At the HSE06+BSE level, CsO₃Br (R3m) shows a binding energy Eb of the lowest-energy direct exciton of 2.319 eV, a spectral position of the lowest-energy bright exciton of 3.863 eV and a refractive index at 589 nm including excitonic effects of 1.772. When it is measured, the refractive index is 1.684 (powder, at 589 nm, in the basal plane, grain immersion in white light).